Benchmark for hexagonal GeSb2Te4

Lattice constant a: calculated: rVV10 4.366 Å; DFT (PBE) 4.324 Å; rev-vdW-DF2 4.287 Å | experiment: 4.252 Å (21-layer polytype, powder, X-ray diffraction); 4.25 Å (trigonal)
Debye temperature: calculated: r2SCAN+rVV10 205 K | experiment: 164 K (trigonal layered septuple-layer structure with Ge/Sb site disorder, single crystal, calorimetric, low-temperature heat capacity fit)